{"formula": "NbAlBa2O6", "sg": "No. 25", "xc": "PBE", "cell volume per atom [Å³/atom]": 13.1}
{"formula": "ThY3", "sg": "No. 221", "xc": "PBEsol", "cell volume per atom [Å³/atom]": 30.6}
{"formula": "Nb2SrBa3O9", "sg": "No. 164", "observed": "Nb2SrBa3O9 (P63/mmc): volume = 16.33 Å³/atom (diffraction)", "xc": "PBEsol", "cell volume per atom [Å³/atom]": 15.5}
{"formula": "rock-salt MgS", "sg": "No. 225", "observed": "volume = 17.61 Å³/atom (diffraction)", "xc": "PET-OMAD-S+D3(BJ) (machine-learned potential)", "cell volume per atom [Å³/atom]": 16.7}
{"formula": "ordered Hf0.5Zr0.25Ti0.25O2", "sg": "No. 82", "xc": "PBEsol", "cell volume per atom [Å³/atom]": 10.8}
{"formula": "ZrSi2", "sg": "No. 63", "observed": "volume = 16.79 Å³/atom (diffraction)", "xc": "PET-OMAD-S (machine-learned potential)", "cell volume per atom [Å³/atom]": 16.3}
{"formula": "ordered Cd0.75Zn0.25S0.5Te0.5", "sg": "No. 35", "xc": "r2SCAN", "cell volume per atom [Å³/atom]": 28.4}
{"formula": "AlMoTi2", "sg": "No. 225", "xc": "MACE-MPA-0 (machine-learned potential)", "cell volume per atom [Å³/atom]": 15.5}
{"formula": "ordered Mg0.5Cd0.5Te", "sg": "No. 156", "xc": "LDA", "cell volume per atom [Å³/atom]": 32.8}
{"formula": "SnGa2Cd3O8", "sg": "No. 8", "xc": "MACE-MPA-0 (machine-learned potential)", "cell volume per atom [Å³/atom]": 13.4}
{"formula": "FeNi", "sg": "No. 166", "observed": "FeNi (P4/mmm): volume = 11.49 Å³/atom (diffraction)", "xc": "PBE", "cell volume per atom [Å³/atom]": 11.3}
{"formula": "TiO2", "sg": "Pnma", "observed": "TiO2 (P42/mnm): volume = 10.41 Å³/atom (diffraction)", "xc": "PBEsol", "cell volume per atom [Å³/atom]": 16.5}
{"formula": "In2Al7Ni6", "sg": "No. 146", "xc": "PET-OMat-S (machine-learned potential)", "cell volume per atom [Å³/atom]": 14.7}
{"formula": "ordered PbS0.5Se0.25Te0.25", "sg": "No. 10", "xc": "MACE-MPA-0 (machine-learned potential)", "cell volume per atom [Å³/atom]": 30.1}
{"formula": "Pd3Ga", "sg": "Pm-3m", "xc": "PBE", "cell volume per atom [Å³/atom]": 15.1}
{"formula": "ordered SnS0.25Se0.5Te0.25", "sg": "No. 6", "xc": "rev-vdW-DF2", "cell volume per atom [Å³/atom]": 28.1}
{"formula": "AlGa2Sb2As", "sg": "No. 8", "xc": "PBEsol", "cell volume per atom [Å³/atom]": 26.7}
{"formula": "PbCaTi2O6", "sg": "I-42m", "xc": "PBE", "cell volume per atom [Å³/atom]": 12.0}
{"formula": "Pb4Sn4S4TeSe3", "sg": "R3m", "xc": "PBEsol", "cell volume per atom [Å³/atom]": 26.4}
{"formula": "AlIn2As3", "sg": "No. 119", "xc": "PET-MAD-S 1.6 (machine-learned potential)", "cell volume per atom [Å³/atom]": 26.4}
{"formula": "Pd2BaAs2", "sg": "No. 123", "xc": "MACE-MPA-0 (machine-learned potential)", "cell volume per atom [Å³/atom]": 22.6}
{"formula": "AlScPAs", "sg": "No. 31", "xc": "PBEsol", "cell volume per atom [Å³/atom]": 22.2}
{"formula": "HgPbSeTe", "sg": "No. 186", "xc": "PBEsol+D3(BJ)", "cell volume per atom [Å³/atom]": 33.3}
{"formula": "ordered Si0.5Ge0.5O2", "sg": "No. 186", "xc": "rigid-ion Morse (force field)", "cell volume per atom [Å³/atom]": 18.9}
{"formula": "SnSi3Ge4", "sg": "P-43m", "xc": "PET-OMat-S (machine-learned potential)", "cell volume per atom [Å³/atom]": 23.7}
{"formula": "NbTaScYO8", "sg": "No. 3", "xc": "PBE", "cell volume per atom [Å³/atom]": 12.4}
{"formula": "ZrNa4CO6", "sg": "No. 5", "xc": "PET-MAD-S 1.6 (machine-learned potential)", "cell volume per atom [Å³/atom]": 14.1}
{"formula": "Ni3Pd5Ag2Cu2In4", "sg": "Cm", "xc": "PBEsol", "cell volume per atom [Å³/atom]": 14.9}
{"formula": "Cd6Te5Se", "sg": "Cm", "xc": "PET-OMat-S (machine-learned potential)", "cell volume per atom [Å³/atom]": 35.2}
{"formula": "GaIn3N3As", "sg": "No. 38", "xc": "PET-OMat-S (machine-learned potential)", "cell volume per atom [Å³/atom]": 17.8}
{"formula": "Ag8OF3", "sg": "P-3m1", "xc": "PBEsol", "cell volume per atom [Å³/atom]": 14.2}
{"formula": "VNb2ScB4", "sg": "No. 38", "xc": "PBE", "cell volume per atom [Å³/atom]": 11.2}